First-principles data

| Formula | Symmetry | System | Theory | Remark | Result | measured |
|---|---|---|---|---|---|---|
| tetragonal SrTiO₃ | I4/mcm | (100) slab, thickness t = 8.2 Å | DFT (PBE) | doubtful: it includes the strain energy of another functional's geometry | γ_surf 0.96 J/m2 | - |
| Si₃GeSn₂ | P3m1 | neutral tin vacancy (site 2 of 2), simulation box of 24 atoms | vdW-DF-cx | - | electronic DOS in a window of about ±0.4 eV centered on the Fermi energy 0.276 states/eV per atom | - |
| K2PtC2 | P-3m1 | (11-20) surface, 10.2 Å film | HSE06@PBE | - | theoretical Eg^dir 1.481 eV | - |
| In₃Al₂NAs₄ | R3m | (010) slab, thickness t = 6.0 Å | DFT (PBEsol) | - | γ_surf 0.62 J/m2 | - |
| InGa₂N₃ | P3m1 | substitutional germanium on the gallium site (site 4 of 4), x_Ge = 25% | HSEsol | doubtful | total spin moment per cell 0.120 Bohr magnetons; maximum atom-resolved spin moment 0.060 Bohr magnetons | - |
| CaSn₃SeS₃ | P4/mmm | - | DFT (r2SCAN) | - | mean atomic volume 25.0 A^3/atom | - |
| CoNiSi₄ | P4/mmm | (101) slab, thickness t = 9.3 Å | DFT (PBE) | - | electronic DOS in a window of about ±0.2 eV centered on the Fermi energy 0.231 states/eV per atom | - |
| In3AsSb2 | Imm2 | under -0.75% of biaxial strain in the (100) plane ({110} on the underlying cubic axes) | DFT (PBEsol) | - | theoretical HOMO-LUMO gap 0.000 eV | - |
| MgCdZn2S4 | Cm | (010) surface, 3.9 Å film | hybrid DFT (HSE06) | - | ionization potential 7.04 eV | - |
| Ga2AlSbAs2 | C2 | - | DFT (PBE) | - | theoretical band-gap energy 0.60 eV | - |
| ordered NbWS₃.₅Se₀.₅ | P3m1 | neutral interstitial niobium, simulation box of 36 atoms | GFN1-xTB (tight binding) | doubtful: the average over energy may be far from the value at the Fermi level itself, and can even change the other way | electronic DOS in a window of about ±0.4 eV centered on the Fermi energy 0.663 states/eV per atom | - |
| Nb₂CAs MAX phase | - | neutral interstitial hydrogen, simulation box of 32 atoms | DFT (PBEsol) | - | electronic DOS in a window of about ±0.4 eV centered on the Fermi energy 0.355 states/eV per atom | - |
| Li₂Pd₄ZnSn | R3̄m | neutral antisite tin on the zinc sublattice, 32-atom host supercell, chemical potentials taken from the elemental phases | DFT (PBEsol) | - | formation energy E_f -0.44 eV | - |
| Pb₃ZrTi₂O₉ | Pm | neutral lead vacancy (6-fold site), 30-atom host supercell, chemical potentials taken from the elemental phases | DFT (LDA) | doubtful: it includes the strain energy of another functional's geometry | formation energy E_f 4.17 eV | - |
| TiWCP | R3m | (112̄0) slab, thickness t = 4.7 Å | DFT (r2SCAN) | - | workfunction 4.41 eV | - |
| PtNi₂Si₃ | P4̄m2 | - | DFT (r2SCAN) | - | mean atomic volume 13.6 A^3/atom | - |
| ordered Sn₀.₂Ge₀.₈S₀.₂Te₀.₈ | R3m | (112̄0) slab, thickness t = 6.3 Å | DFT (PBEsol) | - | EA 4.31 eV | - |
| orthorhombic GeS | Pnma | - | rVV10 | - | mean atomic volume 22.2 A^3/atom | volume 20.48 Å³/atom (diffraction) |
| CsCNS | - | thin (100)-oriented layer, ~8 Å thick, outermost S replaced by O | DFT (PBE) | - | EA 1.15 eV | - |
| Ni2MnFe | P4/mmm | (110) surface, 3.7 Å film | DFT (PBE) | - | workfunction 4.47 eV | - |
| stage-1 LiC₆ | - | (101̄0) slab, thickness t = 3.7 Å | DFT (PBE) | - | workfunction 6.19 eV | - |
| Sn₂GeCSi₈ | Cm | - | LAK | doubtful: it includes the strain energy of another functional's geometry | formation energy from the elements 0.40 eV/atom | - |
| α-Ti₂O₃ | - | - | LAK | doubtful | electronic DOS in a window of about ±0.4 eV centered on the Fermi energy 0.353 states/eV per atom | - |
| CoNi₄Al₅ | Cmmm | - | MACE-MPA-0 (machine-learned potential) | - | formation energy from the elements -0.65 eV/atom | - |